First-principles data

LiSmO2 [P21/c]; r²SCAN; rigidity modulus: 68 GPa; elastic modulus (E): 172 GPa
(100)-oriented Ni6GeO8 surface [Fm-3m, No. 225]; r²SCAN+U; E_surf: 1.11 J/m²
In5Cu3Er2 [Cmc2_1, No. 36]; r²SCAN; mass density: 9.01 g/cm³; decomposition energy (negative if stable): 40 meV atom⁻¹; density of states at the Fermi level: 0.33 per eV per atom
MgSn(BO3)2 [R-3]; HSE06 with spin-orbit coupling where it matters, at 300 K; electron density-of-states effective mass (HSE06): 0.73 mₑ
BiAl2Sb [I-42d, No. 122]; r²SCAN; bulk modulus K: 50 GPa
PbZr4C3 [R-3m, No. 166]; r²SCAN; net magnetization: 0.00 μ_B/atom
GaRhZr4 [I422, No. 97]; r²SCAN; mass density: 7.47 g/cm³; decomposition energy (negative if stable): 12 meV atom⁻¹; E_coh per atom: 5.72 eV atom⁻¹; density of states at the Fermi level: 0.69 per eV per atom
InPd3Ti [P4/mmm, No. 123]; r²SCAN; heat of formation: -0.58 eV atom⁻¹
(0001)-oriented CuPO3 surface [R-3, No. 148]; r²SCAN (remark: perhaps lowered by a distortion); E_surf: 0.31 J/m²
PdIr2 [Immm, No. 71]; r²SCAN; bulk modulus K: 308 GPa
Ni2SnP [Pnma]; r²SCAN; bulk modulus K: 140 GPa
jeppeite (Ti6K2O13); HSE; average volume per atom: 12.6 Å³/atom [expt.: volume = 12.73 Å³/atom (diffraction)]